According to PBE+D3(BJ), hexagonal In1 P1 in #187 has a bulk modulus B of 72 GPa. When In1 P1 (F-43m) is measured, the bulk modulus is 71 GPa (from measured elastic constants).
According to GGA-PBEsol, hexagonal Co6 Ru1 W1 in #187 has a density of states N(E) averaged over approximately EF ± 0.2 eV of 1.105 states/eV per atom, a spin polarization around the Fermi energy of 13.02 % and a largest local magnetic moment (spin contribution) of 0.599 Bohr magnetons.
According to GGA-PBEsol, a 2D sheet of Ge1 S1 has a calculated direct gap Eg,dir of 1.390 eV.
At the r²SCAN level, tetragonal Mo1 O6 W1 in #123 shows a calculated Eg of 0.19 eV.
According to PBE+D3(BJ), rhombohedral I6 In1 Sb1 in #146 (on the lattice of BiSbI6) has an average nearest-neighbor distance ⟨dNN⟩ of 2.965 Å and a ⟨d⟩ from the In site to its 6 NNs of 2.956 Å.
At the GGA-PBE level, tetragonal S5 Ta1 V1 in #107 shows a density of states N(E) averaged over approximately EF ± 0.2 eV of 0.574 states/eV per atom.
At the PBE+U level, Sr2CaMn2O7 in Cmcm shows a volume per atom of 12.2 A^3/atom.
At the GGA-PBEsol level, Re2AgGa in P4/mmm (at 4 GPa) shows a calculated Eg of 0.00 eV.
At the rev-vdW-DF2 level, MoReSe4 in P-6m2 shows a formation energy from the elements of -0.38 eV per atom.
According to GGA-PBEsol, trigonal Ce2 La1 O3 in #164 has a volume per atom of 15.4 A^3/atom.
According to GGA-PBE, A15 Cr3Ge (-1% biaxial strain in the (001) plane) has a density of states N(E) averaged over approximately EF ± 0.2 eV of 0.769 states/eV per atom, a total energy per atom referenced to zero strain of 4.256 meV per atom and an average in-plane stress (tensile positive) of -5.085 GPa.
According to GGA-PBE, monoclinic Al1 Cu3 In2 O6 in #12 (+4.5% uniaxial strain along [001]) has an a-axis lattice constant of 14.56 Å, a lattice parameter b of 3.156 Å, a c of 7.122 Å, a D_calc of 5.809 g/cc, an average nearest-neighbor distance ⟨dNN⟩ of 1.937 Å and a shortest In nearest-neighbour distance of 2.182 Å.
According to PET-OMat-S (machine-learned potential), orthorhombic Al1 B4 In1 Mn4 in #65 (remark: doubtful: it relaxed to a cell whose proportions differ from the given one's by over 8%) has a bulk modulus B of 187 GPa.
At the GGA-PBE level, InGa2P2As in P3m1 shows a directionally averaged hole effective mass (harmonic mean) of 0.138 mₑ.
At the WC level, scheelite-type ZrSiO4 shows a calculated direct gap Eg,dir of 4.136 eV.
According to r²SCAN, HfNb2N3 in P-3m1 (at 7.5 GPa) has a volumetric change of -2.295 %.
At the PET-OMat-S (machine-learned potential) level, tetragonal F2 Sn1 in #92 (+1.6% uniaxial strain along [100]) shows a total energy per atom referenced to zero strain of 0.130 meV per atom and an axial stress under uniaxial loading (tensile positive) of 0.153 GPa.
According to HSE06@PBE, monoclinic Cd1 S2 Zn1 in #8 (+0.5% uniaxial strain along [001]) has a calculated Eg of 2.52 eV.
According to PET-OMAD-S (machine-learned potential), tetragonal S1 Sn5 Te4 in #139 (+1.5% uniaxial strain along [001]) has a total energy per atom referenced to zero strain of 2.366 meV per atom and an axial stress under uniaxial loading (tensile positive) of 1.660 GPa.
At the r²SCAN level, monoclinic Hf1 Mo1 Si8 Ti2 in #6 shows a formation energy from the elements of -0.42 eV per atom.
According to GGA-PBE, M'-YTaO4 in P2/c (+2% biaxial strain in the (010) plane, other dimensions held) (remark: doubtful: the result may have an error that comes from the set-up or the analysis) has a conduction-band effective mass of 2.02 mₑ.
At the PET-OMAD-S+D3(BJ) (machine-learned potential) level, rhombohedral S1 Sb2 Te2 in #160 shows a formation energy from the elements of -0.17 eV per atom.
At the MACE-MPA-0+D3(BJ) (machine-learned potential) level, Cd5ZnO6 in P-3m1 shows a volume per atom of 12.7 A^3/atom.
At the GGA-PBE level, tetragonal Pb1 S1 Sn1 Te1 in #123 shows a formation energy from the elements of -0.31 eV per atom.
According to PBE+D3, KLaSn2O6 in P4/mmm (+2% uniaxial strain along [001], other dimensions held) (remark: doubtful) has a directionally averaged hole effective mass (harmonic mean) of 2.267 mₑ.
At the GGA-PBE level, monoclinic Ge7 Si4 Sn1 in #8 (-2.25% biaxial strain in the (010) plane, other dimensions held) (remark: doubtful) shows a total energy per atom referenced to zero strain of 13.48 meV per atom.
According to GGA-PBEsol, monoclinic Bi2 Pd3 Se2 in #12 (+3% biaxial strain in the (010) plane, other dimensions held) has a density of states N(E) averaged over approximately EF ± 0.4 eV of 0.329 states/eV per atom, a total energy per atom referenced to zero strain of 14.94 meV per atom and an average in-plane stress (tensile positive) of 3.491 GPa.
According to LDA, CoRuAl in F-43m (on the lattice of CoCuAl) has a magnetization M of 0.60 μB per atom.
According to PET-OMAD-S (machine-learned potential), trigonal N2 Nb1 Ta1 in #156 has a lowest optical phonon frequency at Γ (imaginary shown as negative) of 73.06 cm⁻¹.
At the PBE+D3(BJ) level, trigonal Te shows an a-axis lattice constant of 4.310 Å, a c of 5.975 Å, a D_calc of 6.614 g/cc, an average nearest-neighbor distance ⟨dNN⟩ of 2.916 Å, a shortest Te nearest-neighbour distance of 2.916 Å and a first-shell Te bond distance (max.) of 2.916 Å. In the lab, it shows a = 4.45 Å (A8, 293 K) and a density of 6.24 g/cm³ (hexagonal-rhombohedral, metallic).
At the SevenNet-0 (machine-learned potential) level, tetragonal Co1 Fe3 Ni2 in #123 (-1% biaxial strain in the (001) plane) shows a volume per atom of 11.2 A^3/atom.
At the GGA-PBE level, rutile GeO2 in #136 shows an a-axis lattice constant of 4.489 Å, a c of 2.906 Å, a D_calc of 5.933 g/cc, an average nearest-neighbor distance ⟨dNN⟩ of 1.900 Å, a shortest O nearest-neighbour distance of 1.900 Å and a first-shell O bond distance (max.) of 1.950 Å. Experiment gives it a = 4.396 Å (298 K, X-ray powder diffraction) and a density of 6.239 g/cm³ (tetragonal, 298 K).